How well do first-principles methods describe SrCuSF (P4/nmm)?

Lattice constant c
- calculated, HSE: 8.691 Å
- calculated, GGA-PBEsol: 8.561 Å
- calculated, r²SCAN: 8.662 Å
- experiment: 8.659 Å (diffraction)
- experiment: 8.66 Å (diffraction)